According to DFT-PBE, rhombohedral Al₉Sr₅ (R3̄m, No. 166) has a volume of 25 Å³/atom. In the lab, it shows a volume of 25.47 Å³/atom (diffraction).
According to hybrid DFT (HSE06), rhombohedral GeI₂La₂ (R3̄m, No. 166) has a calculated band gap of 0.7 eV.